First-principles data

La2AsSb (R-3m), P at the Sb position (P_{Sb}), 1 out of 7 / HSE06 / average DOS within approximately ±0.4 eV of the Fermi level 0.083 states/eV per atom
Ag2BaSiS2Te2 (C2) / HSE12s / calculated bandgap energy 1.61 eV
Sc2SrS3O (Cmc21) / MACE-MPA-0 (machine-learned potential) / formation enthalpy -2.29 eV/atom
NbTaCdO6 (Cm) / LDA / harmonic mean of the directional hole effective masses 1.070 mₑ
Ni7TaAs2 (100) surface (I4/mmm), t_film = 3.7 Å / HSE06 / average DOS within approximately ±0.2 eV of the Fermi level 0.333 states/eV per atom
alpha-As2Te3, Mn at the Te position (Mn_{Te}) (site 3 of 3), 1 out of 18 / r2SCAN+rVV10 (remark: doubtful: the moment doesn't fit the electron count, so bands are partly filled on this k-mesh) / net magnetic moment of the simulation cell (spin only) 4 μ_B / highest spin magnetic moment among all atomic sites 4.240 μ_B
GaZn2Hf5 (I4/mmm) / PBEsol (remark: doubtful: it relaxed to a cell whose proportions differ from the given one's by over 8%) / average DOS within approximately ±0.4 eV of the Fermi level 0.781 states/eV per atom
CaLaRh2Sn4 (P-1) / r2SCAN+D3(BJ) / volume per atom 22.6 Å3/atom
fergusonite TaLuO4 (C2/c) / r2SCAN / volume per atom 11.9 Å3/atom [experimental value: TaLuO4 (P2/c): volume = 11.92 Å³/atom (diffraction)]
VNbHf2N4 (010) surface (Cm), t_film = 6.2 Å / rMS-RPBEl (remark: doubtful: it includes the strain energy of another functional's geometry) / surface energy 2.47 J/m²
Cs2SeS2 (Cmc21), As at the S position (As_{S}), 1 out of 12 / AM05 / net magnetic moment of the simulation cell (spin only) 1 μ_B / highest spin magnetic moment among all atomic sites 0.261 μ_B
half-Heusler NiScSb (110) surface, t_film = 12.8 Å / r2SCAN / electron affinity 3.69 eV